Calculated properties

| Formula | Symmetry | Theory | Length of lattice vector a [Å] | Unit-cell parameter b [Å] | Unit cell dimension c [Å] | measured |
|---|---|---|---|---|---|---|
| Li7Sn2 | Cmmm | GGA-PBEsol | 9.718 | 13.67 | 4.656 | a = 9.8, b = 13.8, c = 4.75 Å (diffraction, on the paper's own axes) |